Computed values

r²SCAN+D4 predicts that BiI6Li2Y [Pm] has an atomic volume of 37 Å3/atom.
DFT (r2SCAN) gives CeCuLiP2 [P3m1] an atomic volume of 18 Å3/atom.
HSEsol gives chalcopyrite copper aluminium disulphide an atomic volume of 18 Å3/atom. In the lab, it shows a volume of 18.57 Å³/atom (diffraction).
DFT (r2SCAN) predicts that As3Fe4GeLi2 [P4mm] has an atomic volume of 19 Å3/atom.
DFT (r2SCAN) gives Fe2Ni3Sr [P6/mmm] an atomic volume of 15 Å3/atom.
r²SCAN+rVV10 gives K6LaSb3 [C2/m] an atomic volume of 41 Å3/atom.
r²SCAN+U gives Co5Cu4O9 [P1] an atomic volume of 10 Å3/atom.
DFT-PBE gives distrontium silicide [P-62m] an atomic volume of 34 Å3/atom. When Sr2Si (Pnma) is measured, the volume is 33.35 Å³/atom (diffraction).
DFT (r2SCAN) predicts that Fe3Co3SiP2 [P-62m] has an atomic volume of 11 Å3/atom.
DFT (r2SCAN) gives HgCd3Bi4 [P21] an atomic volume of 32 Å3/atom.
r²SCAN+rVV10 predicts that Th2Te5 [P42/nmc] has an atomic volume of 31 Å3/atom.
DFT (r2SCAN) predicts that O5SiYb3 [I4/mcm] has an atomic volume of 12 Å3/atom.
DFT (r2SCAN) predicts that CuZr2 [I4/mcm] has an atomic volume of 19 Å3/atom. In the lab, CuZr2 (I4/mmm) shows a volume of 19.33 Å³/atom (diffraction).
r²SCAN+rVV10 gives Ba2AgBi [Fm-3m] an atomic volume of 36 Å3/atom.
r²SCAN+U predicts that Mg4Ni2O11U2 [P4/mmm] has an atomic volume of 12 Å3/atom.
DFT (r2SCAN) predicts that BGa3H16Li4 [P1] has an atomic volume of 11 Å3/atom.